Simulation summary

With HSE, we obtain for a chlorine-on-selenium substitution (site 1 of 2) in Mo2SSe2Te [P3m1] (12.5% Cl-doped) a calculated maximum gap around the Fermi energy of 0.464 eV and a calculated E_LUMO − E_HOMO of 0.000 eV.

Calculations on a selenium-on-tellurium substitution (site 2 of 2) in Cd2Zn2STe3 [Amm2] (substitution level 1/12) with HSE yield a calculated maximum gap around the Fermi energy of 1.315 eV and a calculated E_LUMO − E_HOMO of 1.315 eV.

Calculations on a neutral oxygen interstitial in BaSrSe2O6 [R-3] (30-atom supercell) with DSH yield a calculated maximum gap around the Fermi energy of 7.419 eV and a calculated E_LUMO − E_HOMO of 7.419 eV.

Calculations on W3MoS7Te [P3m1] with CAM-B3LYP (remark: doubtful: the step to a band edge, which was taken from another method's bands, may not hold here) yield a calculated maximum gap around the Fermi energy of 3.592 eV and a calculated E_LUMO − E_HOMO of 3.592 eV.

With HSE, we obtain for Mg2Cd2SeTe3 [Pmm2] a calculated maximum gap around the Fermi energy of 2.080 eV and a calculated E_LUMO − E_HOMO of 2.080 eV.

With SOGGA, we obtain for stannite-type Cu2CdSiTe4 a calculated maximum gap around the Fermi energy of 0.352 eV and a calculated E_LUMO − E_HOMO of 0.352 eV.

Calculations on In4Al3P3As4 [Cm] with HSE yield a calculated maximum gap around the Fermi energy of 1.247 eV and a calculated E_LUMO − E_HOMO of 1.247 eV.

Calculations on CsGdMnSe3 [Cmcm] with HSE (remark: not the ground state) yield a calculated maximum gap around the Fermi energy of 2.015 eV, a calculated E_LUMO − E_HOMO of 2.015 eV and a highest spin magnetic moment among all atomic sites of 7.072 μ_B.

With HSE, we obtain for Cd5STe4 [I-4m2] a calculated maximum gap around the Fermi energy of 1.428 eV and a calculated E_LUMO − E_HOMO of 1.428 eV.

Calculations on CsB3H8 (caesium octahydrotriborate) [Cmcm] with HSEsol yield a calculated maximum gap around the Fermi energy of 7.020 eV and a calculated E_LUMO − E_HOMO of 7.020 eV.

Calculations on a neutral missing magnesium atom (site 1 of 2) in Mg2ZrSnO6 [R3] (40-atom supercell) with HSE yield a calculated maximum gap around the Fermi energy of 4.522 eV, a calculated E_LUMO − E_HOMO of 0.183 eV, a total magnetic moment per cell of 2 μ_B and a highest spin magnetic moment among all atomic sites of 0.295 μ_B.

Experiment gives AgHgPS4 (Pc) a band gap of 2.63 eV (optical band gap). With r2SCAN+D3(BJ)-ATM, we obtain for AgHgPS4 [Pc] a calculated maximum gap around the Fermi energy of 1.881 eV and a calculated E_LUMO − E_HOMO of 1.881 eV.

Calculations on a lead-on-bismuth substitution in Bi2InS4Cl [C2/m] (substitution level 1/6) with RS-DDH (remark: doubtful: the moment doesn't fit the electron count, so bands are partly filled on this k-mesh) yield a calculated maximum gap around the Fermi energy of 1.875 eV, a calculated E_LUMO − E_HOMO of 0.000 eV, a total magnetic moment per cell of 0.750 μ_B and a highest spin magnetic moment among all atomic sites of 0.116 μ_B.

With HSE, we obtain for a zinc-on-bismuth substitution in Bi2Si3O9 [P6_3/m] (substitution level 1/4) (remark: doubtful: a missing or small moment may come from starting with too little spin, or none) a calculated maximum gap around the Fermi energy of 5.283 eV and a calculated E_LUMO − E_HOMO of 0.000 eV.

With HSE, we obtain for Ge3S2Se [P21/m] a calculated maximum gap around the Fermi energy of 0.897 eV and a calculated E_LUMO − E_HOMO of 0.897 eV.

In experiments on undoped TeO2 (P41212), the band gap is 3.58 eV (powder, 295 K, diffuse reflectance). With RS-DDH, we obtain for an iridium-on-tellurium substitution in alpha-tellurium(IV) oxide [P4_12_12] (substitution level 1/8) (remark: doubtful) a calculated maximum gap around the Fermi energy of 1.779 eV and a calculated E_LUMO − E_HOMO of 1.779 eV.

Calculations on a neutral manganese antisite on the sodium site (site 3 of 3) in Na2MnSiSe4 [P-4] (32-atom supercell) with HISS yield a calculated maximum gap around the Fermi energy of 2.857 eV, a calculated E_LUMO − E_HOMO of 0.258 eV, a total magnetic moment per cell of 4 μ_B and a highest spin magnetic moment among all atomic sites of 4.580 μ_B.

With GGA-PBEsol, we obtain for a neutral missing tin atom (site 1 of 2) in a sheet of MgSn3O4 (32-atom supercell) a calculated maximum gap around the Fermi energy of 1.894 eV and a calculated E_LUMO − E_HOMO of 0.150 eV.

Calculations on a neutral Se vacancy (site 3 of 3) in Mo2SSe3 [Pmm2] (48-atom cell) with GW (G0W0 from r2SCAN) yield a calculated maximum gap around the Fermi energy of 0.998 eV and a calculated E_LUMO − E_HOMO of 0.998 eV.

Calculations on CaZrO3 [R-3] with HSE yield a calculated maximum gap around the Fermi energy of 6.546 eV and a calculated E_LUMO − E_HOMO of 6.546 eV.

Calculations on Al7PSb6 [I-4m2] with DD-r2SCANH+SOC yield a calculated maximum gap around the Fermi energy of 1.381 eV and a calculated E_LUMO − E_HOMO of 1.381 eV.

Calculations on a neutral lithium antisite on the zirconium site in LiZrRhSn [F-43m] (32-atom supercell) with rVV10 yield a calculated maximum gap around the Fermi energy of 1.108 eV and a calculated E_LUMO − E_HOMO of 0.000 eV.

Calculations on MoF5 (molybdenum(V) fluoride) [C2/c] with PBEsol0 yield a calculated maximum gap around the Fermi energy of 3.072 eV, a calculated E_LUMO − E_HOMO of 2.565 eV and a highest spin magnetic moment among all atomic sites of 0.584 μ_B.

Calculations on a neutral missing chlorine atom (site 2 of 2) in RbYIn2Cl6 [R3] (30-atom supercell) with HSEsol yield a calculated maximum gap around the Fermi energy of 2.662 eV, a calculated E_LUMO − E_HOMO of 1.086 eV, a total magnetic moment per cell of 1 μ_B and a highest spin magnetic moment among all atomic sites of 0.206 μ_B.

Calculations on a niobium-on-tin substitution in dolomite-type BaB2SnO6 (substitution level 1/4) with HSEsol yield a calculated maximum gap around the Fermi energy of 3.555 eV, a calculated E_LUMO − E_HOMO of 2.010 eV, a total magnetic moment per cell of 1 μ_B and a highest spin magnetic moment among all atomic sites of 0.777 μ_B.

Calculations on BeAg2GeSe4 [I-4] with mBEEF yield a calculated maximum gap around the Fermi energy of 1.218 eV and a calculated E_LUMO − E_HOMO of 1.218 eV.

Experimentally, BaZrO3 (cubic perovskite, Pm-3m) has a band gap of 5.3 eV. With AM05, we obtain for BaZrO3 (BZO) [I4/mcm] a calculated maximum gap around the Fermi energy of 3.272 eV and a calculated E_LUMO − E_HOMO of 3.272 eV.

With r²SCAN, we obtain for reznitskyite (CaMgVO4F) a calculated maximum gap around the Fermi energy of 4.229 eV and a calculated E_LUMO − E_HOMO of 4.229 eV.

Calculations on Ga2Al2P3As [P1] with HSE yield a calculated maximum gap around the Fermi energy of 2.077 eV and a calculated E_LUMO − E_HOMO of 2.077 eV.

With DD-RSH-CAM, we obtain for a neutral H interstitial in GeSi11 [R3] (48-atom cell) a calculated maximum gap around the Fermi energy of 0.266 eV and a highest spin magnetic moment among all atomic sites of 0.027 μ_B.

With GGA-PBEsol, we obtain for a neutral missing scandium atom in SrSc2O4 (strontium scandate) [Cmcm] (42-atom supercell) a calculated maximum gap around the Fermi energy of 2.735 eV and a calculated E_LUMO − E_HOMO of 0.000 eV.

With evGW0@r2SCAN, we obtain for Cs6Cd6SCl11Br6 [C2/m] a calculated maximum gap around the Fermi energy of 2.869 eV and a calculated E_LUMO − E_HOMO of 2.869 eV.